compound  space group  case  functional  remark  result  experimental value
AuCs  Pm-3m  -1.5% [111] uniaxial strain  DFT-LDA  doubtful  mean electronic dielectric constant ε_∞ 7.262; static refractive index n(0) averaged over directions 2.695  -
β-O7Si2Y2  -  strained +1.12% in shear between [010] and [100]  DFT (PBE)  -  average nearest-neighbour interatomic distance 1.761 Å; minimum first-shell coordination distance d_min of Y 2.245 Å; longest Y bond length in the first coordination shell 2.334 Å  -
Li2Se4SnZn  I-4  biaxially strained by +2% in the (001) plane  HSE06 hybrid DFT  -  calculated energy band gap 2.39 eV  unstrained Li2Se4SnZn (Pc): band gap 2.0 eV (powder, diffuse reflectance)
Li2AgF3  C2/m  -  RPBE+D3  doubtful: it includes the strain energy of another functional's geometry  relative energy E_rel (reference: P-3m1 structure) 60.05 meV/atom  -
CGePbSi  R3m  cell parameters taken from SnSiGeC  PW91  -  N(E_F) 0.052 states/eV per atom  -
CoFe2Ni  P4/mmm  -  DFT-LDA  -  density of states within about 0.2 eV of the Fermi energy 1.131 states/eV per atom; Fermi-surface average of v_F 3.016 10⁵ m/s; spin polarization around the Fermi energy -32.77 %; largest atomic spin magnetic moment 2.470 μB  -
hexagonal close-packed Re  -  biaxially strained by +1% in the (11-20) plane  DFT (PBE)  -  cell volume per atom 15.1 Å³/atom  unstrained Re (P63/mmc): volume 14.71 Å³/atom (diffraction)
Al3CdGaO8Zn  R3m  (0001) in-plane biaxial strain of +1.5%, no out-of-plane cell relaxation  HSE06@PBE  -  calculated energy band gap 4.38 eV  -
MnO3V  R-3  -  DFT (PBE)  -  cell volume per atom 10.3 Å³/atom  -
Ag3BO3  R32  -  WC  -  density of states within about 0.2 eV of the Fermi energy 0.233 states/eV per atom  -
AlBiLa2O6  P4/mmm  -  r2SCAN meta-GGA  -  cell volume per atom 14.1 Å³/atom  -
SSeSn2  R-3m  pressure: 2 GPa  DFT (PBE)  -  length of lattice vector a 4.156 Å; unit-cell edge length c 20.30 Å; mass density 5.716 g/cm³; average nearest-neighbour interatomic distance 2.916 Å; avg. NN distance at the Sn site (6 neighbors) 2.936 Å  -
HfMo  P-6m2  cell parameters taken from HfV  DFT (PBEsol)  -  density of states within about 0.2 eV of the Fermi energy 1.261 states/eV per atom; Fermi-surface average of v_F 3.403 10⁵ m/s  -
S6TiWZr  -  freestanding sheet  PW91  -  work function 5.54 eV  -
GeSi3  Pmn21  -1.5% biaxial strain in the (001) plane  MACE-MPA-0 (machine-learned potential)  -  cell volume per atom 20.8 Å³/atom  -
CuI4In  P-3m1  -  MACE-MPA-0 (machine-learned potential)  doubtful: it includes the strain energy of another functional's geometry  ΔH_f -0.36 eV per atom  -